1. MgIrZn2O6 (#146), at p = 10 GPa: MACE-MPA-0 (machine-learned potential) atomic volume 10.2 Å3/atom
2. Hf3Pd (#223): r²SCAN density of electronic states g(E) within roughly 0.2 eV on either side of the Fermi level 1.114 states/eV per atom, VRH shear modulus G 33.04 GPa, Young's modulus E in the Hill approximation 91.73 GPa, elastic modulus C11 213.4 GPa, elastic modulus C12 97.87 GPa, elastic modulus C44 22.32 GPa
3. C4Br4S3 (#2): HSE06+D3 (remark: doubtful) hole effective mass (harmonic mean over directions) 3.313 mₑ
4. rubidium germanium chloride (#63): HSE06 calculated band gap 3.29 eV; vs experiment: RbGeCl3 (P21/m): optical gap = 3.9 eV (powder, UV-visible absorption edge)
5. Sb3Se4 (#176): r2SCAN+SOC calculated band gap 0.00 eV
6. SnGe9 (#119): MACE-MPA-0 (machine-learned potential) heat of formation 0.02 eV per atom
7. SbInF6 (#148): r²SCAN elastic modulus C33 53.56 GPa, elastic modulus C44 30.89 GPa, polycrystalline P-wave velocity 2.751 km s⁻¹, vt (polycrystal) 1.786 km s⁻¹, θD from the mean sound velocity 231.7 K
8. TmTlTe2 (#166): MACE-MPA-0 (machine-learned potential) (remark: not the ground state) heat of formation -1.06 eV per atom
9. GeSi7 (#8), under biaxial strain of -0.8% in the (010) plane: GLLB-SC calculated band gap 0.85 eV
10. LiNbCoAl (#131): r²SCAN density of electronic states g(E) within roughly 0.4 eV on either side of the Fermi level 0.356 states/eV per atom, spin polarization near the Fermi level -7.58 %, largest local magnetic moment (spin contribution) 1.097 Bohr magnetons, energy difference ΔE with respect to the F-43m ordered configuration 198.0 meV/atom
11. H2MnO2 (C2/m), -3% biaxial strain in the (001) plane: r2SCAN+rVV10 net magnetization 0.00 μB per atom
12. Ni2CuSn (#123): r²SCAN density of electronic states g(E) within roughly 0.2 eV on either side of the Fermi level 0.514 states/eV per atom, mean Fermi velocity ⟨vF⟩ 4.934 10⁵ m/s, VRH shear modulus G 65.78 GPa, Young's modulus E in the Hill approximation 174.4 GPa, elastic modulus C11 234.8 GPa, elastic modulus C12 121.1 GPa